First-principles data

Fe3PtNi8 in Pmmm, +3% biaxial strain in the (001) plane
functional: PBEsol
magnetization M: 1.2 Bohr magnetons per atom

FePt3 in P4/mmm, +0.8% axial strain in the [100] direction
functional: LDA
magnetization M: 0.0 Bohr magnetons per atom
expt.: unstrained Fe0.25Pt0.75 (alloy, Fm-3m): saturation moment per atom 0.94 μB (4.2 K, magnetization)